First-principles data

* Ba2ZrTiO6 [P4/mmm], at 4 GPa: GGA-PBE unit-cell parameter a 5.776 Å, lattice parameter c 4.120 Å, D_calc 6.157 g/cm³, mean nearest-neighbour distance 2.185 Å, shortest Ti–X distance (X in the first shell) 1.978 Å, distance from Ti to its farthest first-shell neighbor 2.060 Å
* GeBi4Te7 [P-3m1]: rev-vdW-DF2 unit-cell parameter a 4.389 Å, lattice parameter c 23.99 Å, D_calc 7.476 g/cm³, mean nearest-neighbour distance 3.083 Å, shortest Ge–X distance (X in the first shell) 3.024 Å, distance from Ge to its farthest first-shell neighbor 3.024 Å; vs experimental value: a = 4.36, c = 23.92 Å (powder XRD), density = 7.61 g/cm³ (hexagonal)
* Tl2TeCl6 [Fm-3m], at 1 gigapascals: GGA-PBEsol unit-cell parameter a 9.813 Å, D_calc 5.265 g/cm³, mean nearest-neighbour distance 2.729 Å, average distance from the Tl site to its 12 nearest neighbors 3.470 Å; vs experimental value: Tl2TeCl6 (K2PtCl6 type (J1_1), Fm-3m) at ambient pressure: a = 10.13 Å
* Ta3NbC4 [Pm-3m]: GGA-PBEsol unit-cell parameter a 4.443 Å, D_calc 12.95 g/cm³, mean nearest-neighbour distance 2.221 Å